Simulation summary

Hf4SiC2S (#187) by HSE06 => volume 15.2 Å3/atom
Sc2Te (P4/nmm) by AM05 => stiffness matrix element C33 60.37 GPa, stiffness matrix element C44 47.35 GPa, Poisson's ratio (Voigt–Reuss–Hill average) 0.254, longitudinal sound velocity vl (polycrystalline) 4.660 km/s, transverse wave speed cT in a polycrystalline solid 2.675 km/s, Debye temperature from elastic constants 304.0 K
Bi2S2Se (#166), +1.6% uniaxial strain along [1-100], other dimensions held by HSE06+D3(BJ) => frequency of the lowest Γ-point optical mode (negative values denote imaginary frequencies) 43.99 cm-1
Cs2SnPbSb2 (#6) by HSE06 => theoretical band gap Eg 0.56 eV
WTiSi2 (#11) by PET-OMat-S (machine-learned potential) => heat of formation -0.41 eV atom⁻¹
rhombohedral Bi (R-3m), +0.8% biaxial strain in the (11-20) plane by PET-OMat-S (machine-learned potential) (remark: without LO-TO splitting) => ω_max(Γ) 91 cm-1 [experiment: unstrained Bi (rhombohedral, R-3m): highest zone-centre phonon 90 cm⁻¹ (single crystal, 300 K, Raman scattering)]
NiB (P63/mmc) by revTPSS => volume 8.3 Å3/atom [experiment: NiB (Cmcm): volume 8.02 Å³/atom (diffraction)]
TiPH (#216) by TM => theoretical band gap Eg 0.00 eV
Ba4SbTe2I (#139) by HSE06 => theoretical band gap Eg 1.23 eV
NaSr2AgCl6 (#146) by PBEsol => theoretical band gap Eg 3.38 eV
ordered Mg0.5Cd0.5Se (#115) by HSE06 => theoretical band gap Eg 2.37 eV
LaLuO3 (P-6m2) by TASK => CBM effective mass 0.54 mₑ
Zr2Ta3Al (Cmmm) by PET-MAD-S 1.6 (machine-learned potential) => Debye temperature from elastic constants 265.9 K
ZrNbV4 (#216) by HSE12s => N(E) within ~0.2 eV of EF 1.452 states/eV per atom
TiV3Mo2Ru2N4 (#5) by r²SCAN => theoretical band gap Eg 0.00 eV
MgSn (Pm-3m) by r2SCAN+SOC => N(E) within ~0.2 eV of EF 0.460 states/eV per atom